Computed values

When tetragonal VPd₂Au in P4/mmm, tetragonal (+1.5% uniaxial strain along [100], other dimensions held) is calculated with SevenNet-0 (machine-learned potential), the energy relative to the unstrained cell is 2.797 meV/atom and the uniaxial stress, positive in tension is 3.770 GPa.
We ran r²SCAN on trigonal diindium selenide in P3̄m1, trigonal (-1% biaxial strain in the (11-20) plane) and found that its strain normal to the (11-20) plane is 0.709 %.
We ran PBEsol+DMFT on tetragonal ordered CuS₀.₅Te₀.₅ in P4̄m2, tetragonal (+1.6% biaxial strain in the (100) plane) and found that its largest lasting moment of a d shell in the paramagnet is 0.014 μB, its largest instantaneous moment of a d shell is 0.425 μB and its mass enhancement of the quasiparticles is 1.010.
When trigonal RbAg₃Te₂ in P3̄m1, trigonal (-0.8% biaxial strain in the (0001) plane) is calculated with r2SCAN+D4, the volume is 35.2 Å³ per atom. Measurements on unstrained RbAg3Te2 (C2/m) find a volume of 28.47 Å³/atom (diffraction).
We ran PET-OMat-S (machine-learned potential) on tetragonal CaInAlSe₄ in I4̄, tetragonal and found that its energy of formation is -1.04 eV per atom.
We ran LDA on rhombohedral scandium orthoaluminate in R3̄, rhombohedral and found that its energy of formation is -3.65 eV per atom.
We ran rigid-ion Morse (force field) on BaMgO2 in P4/nmm (remark: doubtful: the cell is unstable against strain in DFT) and found that its elastic constant C11 is 119.2 GPa, its elastic constant C12 is 133.7 GPa, its elastic constant C13 is 30.07 GPa, its elastic constant C33 is 163.3 GPa and its elastic constant C44 is 25.26 GPa.
When Sn4S7O in P1 is calculated with HSE, the calculated band gap is 2.64 eV.
When CdZnSSe in P3m1 is calculated with GGA-PBEsol, the volume is 23.5 Å³ per atom.
We ran GGA-PBEsol on GaBP2 in Pmc21 and found that its shear modulus (Hill average) is 85.08 GPa, its Young's modulus (Hill average) is 205.4 GPa, its Poisson's ratio (Hill average) is 0.207, its Vickers hardness (empirical estimate) is 12.85 GPa, its longitudinal speed of sound in a polycrystal is 7.747 km/s and its transverse speed of sound in a polycrystal is 4.709 km/s.
We ran HISS on orthorhombic ordered Ta₀.₅Nb₀.₅Bi in Pmm2, orthorhombic (+1% biaxial strain in the (010) plane) and found that its calculated band gap is 0.00 eV.
When tetragonal platinum monosulfide in P4₂/mmc, tetragonal (-1.5% uniaxial strain along [100]) is calculated with rev-vdW-DF2, the lowest optical phonon at the zone centre (negative if imaginary) is 103.4 cm⁻¹.
When rhombohedral Mg₄ZnS₄Se in R3m, rhombohedral is calculated with GGA-PBEsol, the static permittivity is 7.3.
When tetragonal TiCoPtGa in I4̄m2, tetragonal (at 4 GPa) is calculated with MACE-MPA-0 (machine-learned potential) (remark: without LO-TO splitting), the top optical phonon is 245 cm⁻¹.
We ran GGA-PBEsol on VMo2Co9 in P-3m1 and found that its energy of formation is -0.11 eV per atom.
When monoclinic Sn₂Pb₂S₂TeSe in Pm, monoclinic (+2.4% uniaxial strain along [100]) is calculated with evGW0@r2SCAN, the calculated band gap is 1.03 eV.
We ran GGA-PBEsol on rhombohedral TlMgZnBO₃Br₂ in R3, rhombohedral (remark: without LO-TO splitting) and found that its top optical phonon is 1255 cm⁻¹.
When MgZn6O7 in R3m is calculated with r²SCAN, the lowest optical phonon at the zone centre (negative if imaginary) is 43.26 cm⁻¹, the mean lattice thermal conductivity at 300 K is 32.31 W/(m K), the lattice thermal conductivity across the c axis at 300 K is 35.03 W/(m K) and the mean lattice thermal conductivity at 300 K with a single isotope of each element is 35.19 W/(m K).
We ran GGA-PBEsol on monoclinic Pd₂Cl₅F₃ in Cm, monoclinic (-3.6% biaxial strain in the (001) plane, other dimensions held) (remark: doubtful: the gap is so narrow that the bands may be crossed or inverted) and found that its calculated smallest direct gap is 0.065 eV.
We ran HSE on tetragonal Nb₂Al in I4/mmm, tetragonal and found that its density of states within about 0.2 eV of the Fermi level is 0.859 states/eV per atom and its mean Fermi velocity is 3.184 10⁵ m/s.
We ran r²SCAN on CsTlCu2Br3Cl in P1 (-1.2% biaxial strain in the (001) plane) and found that its volume is 33.8 Å³ per atom.
We ran BEEF-vdW on cubic Ba₂ZrPdO₆ in Fm3̄m, cubic and found that its hole mass (harmonic mean over directions) is 2.806 m_e, its shear modulus (Hill average) is 86.41 GPa, its Young's modulus (Hill average) is 214.9 GPa, its elastic constant C11 is 270.6 GPa and its elastic constant C12 is 74.30 GPa.
When tetragonal Rb₂MoCl₄Br₂ in I4/mmm, tetragonal (on the lattice of Cs2MoCl4Br2) is calculated with GGA-PBEsol, the density of states within about 0.2 eV of the Fermi level is 0.678 states/eV per atom, the spin polarisation near the Fermi level is 100 % and the largest spin moment on one atom is 1.435 μB.
We ran HSE on rhombohedral tellurium in R3̄, rhombohedral (at 1.5 GPa) and found that its change in volume is -12.84 %.